MACE-MPA-0 (machine-learned potential) gives MnFe5Sn2Ge2 in Cm (+3% uniaxial strain along [100]) a volume of 15 Å³/atom. PBE+U gives Fe₂VAs₃O₁₂ in Cmm2 a volume of 10 Å³/atom. PET-OMAD-S (machine-learned potential) predicts that Hf₅TiN₆ in P4/mmm (+2% uniaxial deformation along [100]) has a volume of 11 Å³/atom. PBE predicts that Y in Im-3m (at 6 GPa) has a volume of 29 Å³/atom. As measured, Y (P63/mmc) at ambient pressure has a volume of 33.79 Å³/atom (diffraction). PET-MAD-S 1.6 (machine-learned potential) gives ZrWGe₄ in P2 (+0.5% isotropic strain within the (001) plane) a volume of 17 Å³/atom. PBEsol predicts that TaSi₄C₅ in P3m1 has a volume of 11 Å³/atom. LDA gives Al₆P₅As in P-4m2 a volume of 21 Å³/atom. CHGNet 0.3.0+D3(BJ) (machine-learned potential) predicts that KRbMn₂F₆ in Fm-3m has a volume of 15 Å³/atom. PBEsol gives θ-TaN in P-6m2 (-1.2% biaxial strain in the (0001) plane) a volume of 10 Å³/atom. Measurements on unstrained TaN (P-6m2) find a volume of 10.78 Å³/atom (diffraction). PBE gives YAsGa₄Al₂N₈ in I-4m2 a volume of 13 Å³/atom. LDA gives silicon carbide in P-6m2 a volume of 11 Å³/atom. Experiment gives SiC (R3m) a volume of 10.34 Å³/atom (diffraction). PET-OMat-S (machine-learned potential) predicts that CsAgCl₂ in P-3m1 has a volume of 31 Å³/atom. In the lab, CsAgCl2 (Cmcm) shows a volume of 29.84 Å³/atom (diffraction). SCAN gives zinc-blende gallium phosphide in F-43m a volume of 21 Å³/atom. Experimentally, it has a volume of 20.24 Å³/atom (diffraction). LDA gives Ga₃NP₂ in P3m1 a volume of 17 Å³/atom. PBEsol gives Ta2NbN3 in P-62m (-1% biaxial strain in the (0001) plane) a volume of 10 Å³/atom. PBEsol gives CaTaBiO₆ in F-43m a volume of 14 Å³/atom. MACE-MPA-0 (machine-learned potential) gives ZrTa₂TiSi₄ in Pmm2 a volume of 16 Å³/atom. PBE+D3(BJ) predicts that InGaSe₂Te in R3m has a volume of 25 Å³/atom. PBE gives KAuSeO₆ in P312 a volume of 15 Å³/atom. PET-OMat-S (machine-learned potential) predicts that ordered Cd₀.₈Hg₀.₂S in I-4m2 has a volume of 26 Å³/atom. WC gives RbCl in P63/mmc a volume of 44 Å³/atom. Experimentally, RbCl (Fm-3m) has a volume of 35.63 Å³/atom (diffraction). r2SCAN predicts that Ga₂InBAs₄ in Pm (+2.4% isotropic strain within the (001) plane) has a volume of 22 Å³/atom. LDA predicts that AuInNI in R3m has a volume of 20 Å³/atom. rigid-ion Morse (force field) predicts that tin dioxide in P3₂21 (at p = 16 GPa) has a volume of 11 Å³/atom. Experiment gives SnO2 (P42/mnm) at ambient pressure a volume of 11.91 Å³/atom (diffraction).